First-principles data

r²SCAN gives La3NiPt4 in P-6 a heat of formation of -1.02 eV per atom. HSE predicts that NaInSeS in R3m has a heat of formation of -0.95 eV per atom. HSE predicts that CuGaSi2As4 in I-4 has a heat of formation of -0.21 eV per atom. r2SCAN+rVV10 predicts that BaPoO3 in Pm-3m has a calculated VBM–CBM gap of 0.00 eV. PBEsol with the coupling to phonons gives LiNiAl5 in P4/mmm a γ of 7.20 mJ/(mol K²). r²SCAN gives Yb3InP in P4/mmm a net magnetic moment μ of 0.00 μB per atom. r²SCAN predicts that Heusler Fe2TiSn in Fm-3m has a heat of formation of -0.12 eV per atom. r2SCAN+rVV10 predicts that GaBF4 in Pbcn has a calculated VBM–CBM gap of 5.26 eV. r²SCAN gives CsAlF4 in I41/a a net magnetic moment μ of 0.00 μB per atom. r2SCAN+rVV10 gives LiGeSbTe3 in P31 a ρ_calc of 5.69 g cm⁻³, an energy relative to competing phases of 27 meV/atom and an atomization energy per atom of 3.01 eV per atom. In the lab, RhSn2 (I4/mcm) shows a volume of 19.25 Å³/atom (diffraction). GGA-PBE predicts that RhSn2 in I4/mcm (compare: structure) has a volume per atom (PBE) of 20.25 Å³ per atom and a ΔEf (PBE) of -0.383 eV per atom. r²SCAN predicts that Rb3TaO4 in Pmmn (remark: without LO-TO splitting) has an ω_max(Γ) of 849 1/cm. HSE predicts that CsAgO in I4/mmm has a calculated VBM–CBM gap of 2.76 eV. r²SCAN predicts that infinite-layer CaCuO2 has an average volume per atom of 11.7 Å³ per atom. HSE predicts that RbKGe2I6 in R3 has a calculated VBM–CBM gap of 2.07 eV. r2SCAN+rVV10 predicts that K2TlAs5S9 in P1 has a ρ_calc of 3.46 g cm⁻³ and an atomization energy per atom of 3.23 eV per atom. r2SCAN, of the electrons alone, at long wavelengths gives InHfF7 in Cmcm a refractive index n of 1.454 and an optical birefringence of 0.062. r²SCAN gives Th2AsO3 in C2/m a heat of formation of -3.42 eV per atom. r²SCAN gives BaSn4Te5 in I4/m a net magnetic moment μ of 0.00 μB per atom. r²SCAN predicts that Ba2BiO4 in I4/mmm has an average volume per atom of 18.4 Å³ per atom. r2SCAN+rVV10 gives anticotunnite Cs2Se a minimum optical phonon frequency at q = 0 of 27 1/cm and a maximum phonon frequency ω_max at Γ (with NAC) of 141 1/cm. Boltzmann equation in PET-MAD, on a structure that the potential relaxed and DFT didn't gives Sr6PbSI12 in R-3 (temperature: 300) a relative weight of the Wigner coherence term in κ_lat at 300 K (BTE with an ML interatomic potential) of 20 %, a proportion of heat-carrying phonon scattering due to 4-phonon interactions at 300 K (Peierls-Boltzmann equation, machine-learning force field) of 17 % and a κ-weighted median phonon MFP (MLIP, BTE, 300 K) of 29.1 nm. HSE gives ScTeI in Pmmn a calculated VBM–CBM gap of 1.29 eV. r²SCAN predicts that Ti3Se4 in P63/m has an average volume per atom of 21.8 Å³ per atom. r²SCAN predicts that Pb2MgMoO6 in R3 has a net magnetic moment μ of 0.00 μB per atom. r2SCAN+D4 predicts that IrTe2 in P-3m1 has a net magnetic moment μ of 0.00 μB per atom. GGA-PBEsol gives Ac4AsSe3 in Pm-3m an average volume per atom of 30.7 Å³ per atom. r²SCAN predicts that Tl4GeO4 in I-4 has a conduction-band effective mass of 0.80 m_e. an independent-particle absorption spectrum (r2SCAN, shifted to HSE06's gap) predicts that NaZn3GaO5 in P1 (gap: HSE06, wavelength: 589, thickness: 500) has a calculated optical absorption edge minus bandgap of 0.03 eV, a polarization anisotropy of the absorption onset of 0.07 eV, an optical absorption coefficient α at 589 nm of 0.00 per μm, a theoretical maximum solar cell efficiency for a film 500 nm thick of 3.1 %, a RI at 589 nm of 1.89 and an optical anisotropy Δn (589 nm) of 0.005. As measured, OsSbS (P21/c) has a band gap of 1.2 eV (powder, 300 K, handbook value). HSE predicts that OsSbS in P21/c has a calculated VBM–CBM gap of 1.91 eV. r²SCAN predicts that MgSnP2 in P-4m2 has an average volume per atom of 24.9 Å³ per atom. r²SCAN gives filled skutterudite LaFe4P12 a net magnetic moment μ of 0.00 μB per atom.